Computed values

orthorhombic Cd$_{2}$SnO$_{4}$
functional: evGW@r2SCAN
calculated band gap: 2.00 eV

Al$_{3}$PSb$_{2}$ in #119
functional: HSE12s
calculated band gap: 1.45 eV

Mo5Pt3 in Cmmm, on the lattice of Nb5Pt3
functional: HSE03
calculated band gap: 0.00 eV

Sn$_{3}$S$_{2}$Se$_{2}$Te$_{2}$ in #156, lattice parameters set to Pt$_{3}$S$_{2}$Se$_{2}$Te$_{2}$ values
functional: HISS
calculated band gap: 0.00 eV

GaSiO3 in P-31m
functional: r2SCAN+D3(BJ)-ATM
calculated band gap: 4.65 eV

BeGeP$_{2}$ in #122
functional: revTPSS
calculated band gap: 0.98 eV

Pb$_{2}$Zn$_{3}$S$_{3}$Se$_{2}$ in #160, lattice parameters set to Hg$_{2}$Zn$_{3}$S$_{3}$Se$_{2}$ values
functional: HSE06 hybrid DFT
calculated band gap: 1.19 eV

Ga$_{4}$SnSb$_{2}$Te in #121, at 8 GPa
functional: r2SCAN meta-GGA
calculated band gap: 0.88 eV

SrTa2O6 in P4/mmm
functional: DD-RSH-CAM
calculated band gap: 4.40 eV
lab value: SrTa2O6 (Pnma): band gap = 4.4 eV (powder, diffuse-reflection absorption spectroscopy)

Bi$_{3}$SbIn$_{4}$O$_{12}$ in #6
functional: HSE12
calculated band gap: 3.73 eV

CdPb$_{2}$S$_{3}$ in #71, (001)-plane biaxial strain: +1.6%, cell clamped out of plane
functional: r2SCAN meta-GGA
calculated band gap: 0.92 eV

tetragonal LaVO4 in I41/amd
functional: PBE0
calculated band gap: 5.29 eV
lab value: LaVO4 (P21/c): optical gap = 3.4 eV (roughly, from a Tauc plot that assumes an indirect gap, at room temperature, by diffuse reflectance, on a polycrystal)